Calculated properties

NaGdF₄ (sodium gadolinium fluoride) (No. 143)
functional: DFT-r2SCAN
ΔEf: -4.0 eV/atom
measured: NaGdF4 (alloy, P-6): formation enthalpy = -2306 kJ/mol (298 K, oxide melt solution calorimetry)

AlRuO₄ (aluminum ruthenium oxide) (No. 14)
functional: r2SCAN+rVV10
ΔEf: -2.0 eV/atom

CaSiN₂ (No. 122)
functional: r2SCAN+rVV10
ΔEf: -1.5 eV/atom

TbPdAuGe (terbium palladium gold germanide) (No. 33)
functional: DFT-PBE
ΔEf: -0.8 eV/atom

ScSiS₃ (No. 148), NM calculation
functional: DFT-PBE
ΔEf: -1.2 eV/atom

KRa2Nb3O10 (Cmc21)
functional: DFT-HSE06
ΔEf: -2.8 eV/atom

Fe2CoSn3 (Cmmm)
functional: DFT-r2SCAN
ΔEf: 0.1 eV/atom

intermetallic Mn₃Ni₅Be₈ (No. 139)
functional: r2SCAN+rVV10
ΔEf: -0.3 eV/atom

intermetallic CsLiPt (No. 194)
functional: r2SCAN+rVV10
ΔEf: -0.1 eV/atom

mikasaite (Fe₂S₃O₁₂)
functional: r2SCAN+U
ΔEf: -1.6 eV/atom
measured: formation enthalpy = -2583 kJ/mol (298.15 K)

SrMn₃O₄ (strontium manganese oxide) (No. 121)
functional: DFT-r2SCAN
ΔEf: -2.1 eV/atom

Ba₂GaNbO₆ (barium gallium niobium oxide) (No. 225)
functional: DFT-r2SCAN
ΔEf: -2.9 eV/atom